Calculated properties

Compound; Symmetry; System; Theory; Remark; Result; measured
orthorhombic CuNb2O6(100) surface; -; a half-occupied layer of Cu termination above O; r²SCAN; -; outer atoms move out from slab middle (Cu) -0.81 Å; -
Bi2TeS2; No. 160; Bi vacancy, position 3a, x/a = 0, y/b = 0, z/c = 0.21; r²SCAN+rVV10 with HSE06 band edges; further charges may be stable; "transition level above valence band (+3/+1) 0.15 eV; transition level below conduction band (+3/+1) 1.00 eV; transition level above valence band (+1/-3) 0.52 eV; transition level below conduction band (+1/-3) 0.64 eV"; -
ordered Mg0.25Cd0.75Te; No. 38; Cd vacancy, position 2a, x/a = 0, y/b = 0, z/c = 0.5; r²SCAN+rVV10 with HSE06 band edges; further charges may be stable; "zero phonon line (electron capture at charge -1) 1.10 eV; relaxation energy (electron capture at charge -1) 0.33 eV; mean phonon energy (electron capture at charge -1) 11 meV; lower bound on the Huang Rhys factor (electron capture at charge -1) 31.3; classical barrier to nonradiative capture (electron capture at charge -1) 0.45 eV; emission peak if radiative (electron capture at charge -1) 0.77 eV"; -
Hf3TiO8; I-42m; (001) surface, ending in 2 O over 2 Hf, from the bulk band edges; r²SCAN; -; ionization energy 8.11 eV; -
Na4Ge2Se5(123) surface; No. 2; 0.5 Se (out of Na4Se5) termination above Ge, Na4Se4.5 (out of Na4Se5) and Ge, from the bulk band edges; HSE; -; electron affinity 3.45 eV; -
Ca2MgNi2(011) surface; No. 71; a half-occupied layer of Mg termination above CaNi; r²SCAN; -; outer atoms move out from slab middle (Mg) -0.02 Å; -
ZnO; -; defect pair of an In substitutional on Zn and an In substitutional on Zn; r²SCAN; -; binding energy (positive if they attract) (In_Zn(+1) + In_Zn(+1) → In_Zn–In_Zn(+2)) -0.47 eV; -
hexagonal La2O3; No. 164; defect pair of a N substitutional on O and an Y substitutional on La; r²SCAN; "the host may rearrange around N_O–Y_La(+5); N_O–Y_La(+5) may not be converged; the host may rearrange around N_O(+5); N_O(+5) may not be converged"; binding energy (positive if they attract) (N_O(+5) + Y_La(0) → N_O–Y_La(+5)) 0.64 eV; -
M-YTaO4; -; Ta antisite on the Y site; r²SCAN with HSE06 band edges; -; emission width at 300 K (hole capture at charge +1) 0.65 eV; -
YbAuIn; No. 189; dilute solid solution of copper; r²SCAN; it replaces Au; "heat of solution at saturation -0.20 eV; change of volume -6.9 Å³ per solute atom"; -
C12H12CdO6(011) surface; No. 20; H termination above HO, from the bulk band edges; r²SCAN+rVV10; -; electron affinity 3.25 eV; -
PtRh3Te8; No. 12; -; r²SCAN+rVV10; -; "exfoliation energy 43.3 meV/Å²; exfoliation energy 197 meV/atom; layer states at Fermi level 0.49 per eV per atom; layer work function 5.18 eV; layer thickness between outermost nuclei 3.01 Å"; -
4Ha-NbSe2; -; -; r²SCAN+rVV10; -; volume 22.2 Å³/atom; volume 22.24 Å³/atom (diffraction)
Rb2Li2GeO4(010) surface; No. 2; Li termination above Rb, O and O, from the bulk band edges; HSE; -; ionization energy 3.80 eV; -
Cu2ZnGeTe3.75S0.25; I-4; random alloy; HSE; -; gaps to the conduction edge at other points (zone-boundary point k = (0, 0, 1)) 0.97 eV; -
ordered In0.5Al0.5N; No. 26; -; r²SCAN; -; formation energy -0.83 eV/atom; -
diamond-cubic C; -; Br_{i} migration, singly positive; r²SCAN; not checked against measurements; migration barrier (in all three dimensions) 5.90 eV; -
PrFe4Sb12(111) surface; No. 204; PrSb3 (out of PrSb6) termination above 3 Sb; r²SCAN; -; work function 4.28 eV; -
LaIr3Ge2(11-21) surface; No. 191; a half-occupied layer of Ir termination above LaIr2Ge2; r²SCAN; -; tensile surface stress averaged over directions 2.6 N/m; -
C5H4N2O7U; No. 14; -; r²SCAN+rVV10; -; "energy above hull 148 meV/atom; cohesive energy 5.53 eV/atom; density 3.67 g/cm³; formation energy with spin-orbit coupling -1.147 eV/atom"; -
alpha-Al2O3; No. 167; defect pair of a La substitutional on Al and a Mg substitutional on Al; HSE; the host may rearrange around La_Al–Mg_Al(+1); "transition level above valence band (+2/+1) 0.24 eV; transition level below conduction band (+2/+1) 7.87 eV; transition level above valence band (+1/0) 0.66 eV; transition level below conduction band (+1/0) 7.45 eV"; -
Gd0.625Lu0.375TaO4; No. 13; chemically disordered alloy; HSE; -; calculated band gap 5.70 eV; -
gamma-CuMoO4; P-1; (010) surface, ending in O over MoO, Cu, O, O and O; r²SCAN; -; calculated gap at face 0.71 eV; -
alpha-BeO; -; defect pair of an O vacancy and an interstitial H atom; PBE0; the atom fills the vacancy; "transition level above valence band (+3/+1) 1.94 eV; transition level above valence band (+1/-1) 7.46 eV"; -
Ca3Ti2O7; No. 36; neutral Ti vacancy, Ti-rich limit; r²SCAN; -; change of net moment 0.0 μB; -
BaV4O9(10-1) surface; No. 13; O termination above O, from the bulk band edges; r²SCAN+U; -; ionization energy 5.77 eV; -
CdBrCl; R3m; -; HSE; -; calculated layer band gap 4.65 eV; -
SrZn2As2; No. 164; Tb substitutional on Sr; HSE; 4f levels left out; "transition level above valence band (+1/0) 1.14 eV; transition level below conduction band (+1/0) 0.00 eV"; -
AlAsO4; No. 152; O interstitial, in the growth limit that most favours this defect; r²SCAN with HSE06 band edges; -; "formation energy with Fermi level at valence band top (charge +2) 1.94 eV; formation energy with Fermi level at valence band top (charge +1) 1.68 eV; formation energy with Fermi level at valence band top (charge 0) 3.29 eV; formation energy with Fermi level at valence band top (charge -1) 6.79 eV; formation energy with Fermi level at valence band top (charge -2) 10.98 eV"; -
AlN; F-43m; interstitial Al; r²SCAN with HSE06 band edges; further charges may be stable; "zero phonon line (hole capture at charge +2) 3.66 eV; relaxation energy (hole capture at charge +2) 0.32 eV; mean phonon energy (hole capture at charge +2) 77 meV; lower bound on the Huang Rhys factor (hole capture at charge +2) 4.2; classical barrier to nonradiative capture (hole capture at charge +2) 8.69 eV; emission peak if radiative (hole capture at charge +2) 3.34 eV"; -
BaAg2VSe3S(01-1) surface; No. 1; a half-occupied layer of Ba termination above Se; r²SCAN+rVV10; -; "mean surface energy 0.53 J/m²; mean tensile surface stress averaged over directions 0.3 N/m"; -
MnSbSe4; No. 10; -; r²SCAN+rVV10; -; "magnetisation 0.22 T; spin polarisation at Fermi level 0.0 %"; -